First-principles data

crystal	symmetry	case	method	theoretical smallest direct gap [eV]	lab value
Pb2AlNbO6	P4/mmm, no. 123	+3.6% biaxial strain parallel to (110), zero out-of-plane strain	DFT (LDA)	1.053	-
SnSi2O6	C2, no. 5	at 3 GPa	DFT-PBEsol	3.445	-
AlBN2	P-4m2, no. 115	under biaxial strain of +1% in the (100) plane	GW (G0W0@PBE)	4.396	-
BaTiO3 (barium metatitanate)	Pm-3m, no. 221	using the PbTiO3 cell parameters	DFT-HSE06	3.248	unstrained BaTiO3 (Pm-3m): band gap = 3.41 eV (thermal gap from high-temperature equilibrium conductivity (above 600 C), conductivity minimum vs PO2)
2H-WSe2	P63/mmc	+3% uniaxial strain along [11-20], other dimensions held	GFN1-xTB (tight binding)	1.749	WSe2 (P63/mmc): smallest direct gap = 1.69 eV (as the energy of the A exciton, extrapolated to 0 K, by reflectance contrast spectroscopy, on a flake 20 nm thick)
w-boron nitride	P63mc, no. 186	under biaxial strain of -1% in the (10-10) plane	GFN1-xTB (tight binding)	9.604	BN (hexagonal layered, P63/mmc): smallest direct gap = 6.36 eV (film, 300 K, photocurrent excitation spectroscopy)
Zn4Te3S	P-43m	-	rSCAN	1.589	-
BaPbSn2O6	Amm2, no. 38	under biaxial strain of -1.5% in the (100) plane	HSE06@PBE	3.674	-
ordered Tl3Si0.5Ge0.5F7	Cmmm, no. 65	at 6 GPa	DFT-PBE	3.396	-
LaScSi2O7	C2	at 12 GPa	PBE0	7.830	-
WMo3Te8	Pmm2	+1% biaxial strain in the (010) plane	DFT-PBE	0.915	-
TiWO5	Pm, no. 6	at 2.5 GPa	DFT-PBEsol	1.501	-
SrAl2HfO6	Imm2, no. 44	-	HSE06@PBE	5.946	-
SrSnZrTiO6	F-43m, no. 216	-	DFT-PBE	2.495	-
Ga3InO6	R3	-	DFT-PBE	1.975	In0.5Ga1.5O3 (alloy, monoclinic beta-Ga2O3 type (dominant), C2/m): band gap = 4.55 eV (film)
Y2OTe2	P-6m2, no. 187	uniaxial strain ∥ [0001]: +2%	GW (G0W0@PBE)	1.280	-
InAl2Sb2As	P3m1, no. 156	-	PBEsol0	1.591	-
ordered Ge0.6Si0.4	R3m, no. 160	-	DFT-HSE06	1.301	-
ordered In0.25Ga0.5Sc0.25N	P-42m, no. 111	-	DFT-HSE06	3.008	-
LiAlTe2 (lithium aluminum ditelluride)	R3m, no. 160	-	DFT-PBEsol	0.333	-
PbZnSSe	P3m1, no. 156	at 6 GPa	HSE06@PBE	1.475	-
ordered W0.5Mo0.5Se2	P-6m2, no. 187	+4.5% biaxial strain parallel to (0001), zero out-of-plane strain	rev-vdW-DF2	0.954	unstrained W0.5Mo0.5Se2 (alloy, P63/mmc): smallest direct gap = 1.6 eV (80 K, reflectance)
TaN	I41md	+2% biaxial strain in the (001) plane	DFT-r2SCAN	0.872	-
Pb2OF5	C2/m, no. 12	-	DFT-HSE06	2.587	-